AM05 predicts that cubic AlTe (space group Fm-3m, no. 225) has a density of states within about 0.4 eV of the Fermi level of 0.382 states/eV per atom.

MGGAC gives monoclinic Cd<sub>2</sub>S<sub>2</sub>Se<sub>3</sub>TeZn<sub>4</sub> (space group C2, no. 5) a mean electron effective mass of 0.18 m_e.

HSE06 predicts that tetragonal Pb<sub>2</sub>SSe<sub>2</sub>Sn (space group I4mm, no. 107) has a computed band gap of 0.5 eV.

r2SCAN predicts that tetragonal Ag<sub>2</sub>AlBSe<sub>4</sub> (space group I-4, no. 82) (remark: doubtful) has a lattice thermal conductivity across the c axis at 300 K of 0.892 W/(m K).

HSE06 gives rhombohedral GaIr<sub>3</sub>Sc<sub>2</sub> (space group R-3m, no. 166) (lattice parameters set to Y<sub>2</sub>Ir<sub>3</sub>Ga values) a computed band gap of 0.0 eV.

MACE-MPA-0 (machine-learned potential) gives trigonal As<sub>2</sub>CaCu<sub>2</sub> (space group P-3m1, no. 164) a formation energy of -0.4 eV/atom.

PBEsol predicts that orthorhombic NbSi<sub>4</sub>V<sub>2</sub>W (space group Pmm2, no. 25) has a bulk modulus of 191 GPa.

r2SCAN predicts that orthorhombic Ni<sub>2</sub>SiZr<sub>2</sub> (space group Immm, no. 71) has a density of 7.052 g/cm³, a mean distance to the nearest neighbour of 2.484 Å, a lattice constant a of 3.846 Å, a lattice constant b of 5.003 Å, a lattice constant c of 8.027 Å and a mean distance from the Zr site to its 15 nearest neighbours of 2.995 Å.

PET-MAD-S 1.6 (machine-learned potential) predicts that orthorhombic AlIn<sub>2</sub>Pd<sub>9</sub> (space group Immm, no. 71) (remark: without LO-TO splitting) has a highest zone-center phonon frequency of 235 cm-1.

HSE06 predicts that monoclinic IrN<sub>2</sub> (space group P2<sub>1</sub>/c, no. 14) (-2.4% [010] uniaxial strain) has a computed band gap of 1.1 eV.

PBEsol predicts that BaSr2O3 (space group Immm) has a hole mass (harmonic mean over directions) of 2.137 m_e.

revM11 gives rhombohedral Cl<sub>3</sub>MnNa (space group R-3, no. 148) (+3% biaxial strain parallel to (11-20)) a computed band gap of 10.2 eV.

LDA+U predicts that hexagonal Cl<sub>3</sub>CoTl (space group P6<sub>3</sub>/mmc, no. 194) (-0.8% biaxial strain parallel to (10-10)) has a net magnetic moment of 0.6 μB/atom.

TPSS predicts that cubic InPd<sub>2</sub> (space group Fd-3m, no. 227) has a formation energy of -0.2 eV/atom. Measurements on InPd2 (Pnma) find a formation enthalpy of -181.2 kJ/mol (powder, 320 K, liquid-tin solution calorimetry).

r2SCAN-L gives Cu2HfP2 (space group P-3m1) (at 4 GPa) a volume of 15 Å³/atom.

HISS+SOC predicts that In5NP3As (space group Imm2) (-2% uniaxial strain along [100]) has a computed smallest direct gap of 0.761 eV, an energy relative to the unstrained cell of 3.279 meV/atom and a uniaxial stress, positive in tension of -2.287 GPa.

MVS gives IrNi (space group P4/mmm) a density of states within about 0.2 eV of the Fermi level of 1.044 states/eV per atom and a mean Fermi velocity of 4.099 10⁵ m/s.

BLYP gives orthorhombic KSe (space group Immm, no. 71) a computed band gap of 0.8 eV.

r2SCAN predicts that WTa2S2Se4 (space group Cm) (remark: doubtful: it includes the strain energy of another functional's geometry) has a formation energy of -0.9 eV/atom.

r2SCAN predicts that orthorhombic K<sub>2</sub>Mg<sub>3</sub>Na<sub>2</sub>P<sub>4</sub>Zn (space group Fmm2, no. 42) has a density of 2.357 g/cm³, a mean distance to the nearest neighbour of 2.760 Å, a lattice constant a of 8.603 Å, a lattice constant b of 8.621 Å, a lattice constant c of 14.68 Å and a mean distance from Mg to its 4 nearest neighbours of 2.594 Å.

LDA predicts that tetragonal At<sub>3</sub>Ga<sub>2</sub> (space group I4<sub>1</sub>/amd, no. 141) has a lowest optical phonon at the zone centre (negative if imaginary) of -35.89 cm⁻¹.

HSE06 predicts that rhombohedral AuSbSn<sub>2</sub> (space group R-3m, no. 166) ((0001) biaxial strain, ε<sub>∥</sub> = +3%, ε<sub>⊥</sub> = 0) (remark: without LO-TO splitting) has a highest zone-center phonon frequency of 113 cm-1.

HSE06 gives monoclinic Cu<sub>4</sub>K<sub>2</sub>Na<sub>2</sub>SeTe<sub>3</sub> (space group Cm, no. 8) a highest zone-centre vibration of the computed cell of 199.7 cm⁻¹ and an energy of mixing from KNaCu2Te2 and KNaCu2Se2 in the P-3m1 structure of 9.732 meV/atom.

HSE06 predicts that trigonal InSn<sub>2</sub>Te<sub>3</sub> (space group P-3m1, no. 164) (remark: doubtful: it includes the strain energy of another functional's geometry) has a formation energy of -0.3 eV/atom.